formula, experimental value, theory, average volume per atom [Å3/atom]
cubic spinel CdIn2O4, volume = 13.75 Å³/atom (diffraction), PET-MAD-S 1.6 (machine-learned potential), 13.9